First-principles data

Q: What does PBEsol+SOC give for W3MoS2Se6 (Pm) (+4.5% uniaxial strain along [010]) (remark: doubtful)?
A: The average electron effective mass is 0.92 m₀.

Q: What does DFT-LDA give for Nb4PtZn (C2/m)?
A: The crystallographic density D_x is 10.74 g/cm^3, the average distance from each atom to its closest neighbor is 2.769 Å, the unit-cell parameter a is 9.651 Å, the length of lattice vector b is 3.678 Å, the c-axis lattice parameter is 5.763 Å and the angle between the a and c axes of the conventional cell is 107.2 degrees.

Task: estimate the DFT (PBE) result for Sr3HfMoO7 (I4mm) (remark: doubtful).
Answer: net spin moment 0.1 μB/atom

Task: estimate the SevenNet-0 (machine-learned potential) result for BaAl2ZrO6 (R32).
Answer: average volume per atom 11 A^3/atom

Task: estimate the DFT (PBEsol) result for Ir3Co7 (P3m1) (+1% biaxial strain in the (0001) plane).
Answer: unit-cell parameter a 2.626 Å, c-axis lattice parameter 20.02 Å, crystallographic density D_x 13.74 g/cm^3, average distance from each atom to its closest neighbor 2.477 Å, shortest Co nearest-neighbour distance 2.421 Å and maximum distance from Co to its first-shell neighbors 2.626 Å

Task: estimate the DFT (PBEsol) result for WIrO4 (P-421m).
Answer: ΔH_f -1.4 eV per atom

Task: estimate the DFT (PBEsol) result for Ni3Pd (Fm-3m).
Answer: near-Fermi-level density of states (DOS, window half-width ≈ 0.2 eV) 1.651 states/eV per atom, spin polarisation of the electronic states near the Fermi level -69.60 % and largest on-site spin moment 0.708 Bohr magnetons

Task: estimate the DFT (PBEsol) result for SrBaRhO4 (I4mm) (on the lattice of SrPbRhO4) (remark: doubtful).
Answer: near-Fermi-level density of states (DOS, window half-width ≈ 0.2 eV) 0.587 states/eV per atom, spin polarisation of the electronic states near the Fermi level -11.31 % and largest on-site spin moment 0.230 Bohr magnetons

Task: estimate the DFT (PBE) result for a nanosheet of WSSe (-1% biaxial strain in its plane).
Answer: frequency of the lowest Γ-point optical mode (negative values denote imaginary frequencies) 198.2 cm^-1

Q: What does rev-vdW-DF2 give for rock-salt NiO (+1.5% biaxial strain in the (001) plane) (remark: not the ground state)?
A: The near-Fermi-level density of states (DOS, window half-width ≈ 0.2 eV) is 0.826 states/eV per atom, the average electron speed at the Fermi level is 3.329 10⁵ m/s, the spin polarisation of the electronic states near the Fermi level is -14.34 %, the largest on-site spin moment is 1.155 Bohr magnetons, the total energy per atom referenced to zero strain is 2.368 meV atom⁻¹ and the average of the two in-plane principal stresses (tension taken as positive) is 3.048 GPa.
Experiment gives unstrained NiO (rhombohedrally distorted rocksalt, antiferromagnetic, Fm-3m) an ordered moment of 1.9 μB (for Ni, 7.7 K, neutron powder diffraction).

Task: estimate the DFT (PBEsol) result for ordered Sn0.25Si0.75 (P-4m2) (+3.6% shear strain between [001] and [100]).
Answer: average distance from each atom to its closest neighbor 2.419 Å, shortest Si nearest-neighbour distance 2.373 Å and maximum distance from Si to its first-shell neighbors 2.573 Å

Task: estimate the DFT (PBE) result for AuSn8Sb (C222) (+0.75% biaxial strain in the (001) plane).
Answer: average volume per atom 29 A^3/atom

Task: estimate the DFT (r2SCAN) result for LuTlSSe (R3m).
Answer: computed energy band gap 1.4 eV

Q: What does MACE-MPA-0 (machine-learned potential) give for In3AlGaSb5 (Cm) (remark: without LO-TO splitting)?
A: The highest optical phonon frequency at Γ is 287 cm^-1.

Task: estimate the DFT-LDA result for α-Al2O3 (R-3c) (-3.6% biaxial strain in the (0001) plane, other dimensions held).
Answer: average electron effective mass 0.44 m₀

Task: estimate the DFT (r2SCAN) result for Ca2NiH4 (Cmmm).
Answer: near-Fermi-level density of states (DOS, window half-width ≈ 0.4 eV) 0.293 states/eV per atom

Q: What does PET-OMat-S (machine-learned potential) give for GaAlN2 (P3m1) (-1.2% biaxial strain in the (0001) plane)?
A: The total energy per atom referenced to zero strain is 4.462 meV atom⁻¹ and the average of the two in-plane principal stresses (tension taken as positive) is -5.443 GPa.

Q: What does PBE+D3(BJ) give for GaSe (P-6m2)?
A: The average volume per atom is 24 A^3/atom.
Measurements on it find a volume of 24.14 Å³/atom (diffraction).

Q: What does PET-OMAD-S (machine-learned potential) give for InAl2Sb3 (P1) (+1.5% uniaxial strain along [001])?
A: The total energy per atom referenced to zero strain is 1.392 meV atom⁻¹ and the uniaxial stress (tension positive) is 0.977 GPa.

Q: What does DFT (r2SCAN) give for TaNbO5 (Pmn21) (remark: doubtful: it includes the strain energy of another functional's geometry)?
A: The ΔH_f is -3.0 eV per atom.

Q: What does SCAN give for BiGe2SbTe5 (P3m1)?
A: The computed energy band gap is 0.3 eV.

Q: What does DFT (r2SCAN) give for ZrSe2 (P-3m1)?
A: The computed energy band gap is 0.3 eV.
In experiments on ZrSe2 (P-3m1), the band gap is 1.2 eV.

Task: estimate the GFN1-xTB (tight binding) result for Co3Ni2Si10 (Immm) (+3% biaxial strain in the (001) plane).
Answer: average volume per atom 14 A^3/atom

Q: What does LAK give for bcc Fe (remark: doubtful)?
A: The average volume per atom is 13 A^3/atom.
In experiments on it, the volume is 11.78 Å³/atom (298 K, diffraction).

Task: estimate the DFT (r2SCAN) result for CaGa2 (P63/mmc) (+2% biaxial strain in the (0001) plane, other dimensions held) (remark: without LO-TO splitting).
Answer: highest optical phonon frequency at Γ 231 cm^-1

Q: What does rev-vdW-DF2 give for WVS4 (P-6m2) (on the lattice of WMoS4)?
A: The net spin moment is 0.1 μB/atom.

Q: What does DFT (PBE) give for Sr2Zr2Bi3Cl3 (Amm2)?
A: The average volume per atom is 33 A^3/atom.

Task: estimate the DFT (PBE) result for Au4PbSnP4 (Amm2).
Answer: average volume per atom 22 A^3/atom

Q: What does PW91 give for rhombohedral KNbO3 (R3m) (remark: without LO-TO splitting)?
A: The highest optical phonon frequency at Γ is 576 cm^-1.
Experiment gives KNbO3 (R3m) a highest zone-centre phonon of 600 cm⁻¹ (A1(TO) frequency).

Task: estimate the SevenNet-0 (machine-learned potential) result for Au (Fm-3m) (+4.5% biaxial strain in the (001) plane).
Answer: total energy per atom referenced to zero strain 7.640 meV atom⁻¹ and average of the two in-plane principal stresses (tension taken as positive) 1.460 GPa

Task: estimate the DFT-LDA result for cubic ScF3.
Answer: computed lowest direct bandgap 6.725 eV

Task: estimate the WC result for CoNiSi2 (Pmm2).
Answer: near-Fermi-level density of states (DOS, window half-width ≈ 0.2 eV) 0.385 states/eV per atom, average electron speed at the Fermi level 3.803 10⁵ m/s, spin polarisation of the electronic states near the Fermi level -22.88 % and largest on-site spin moment 0.293 Bohr magnetons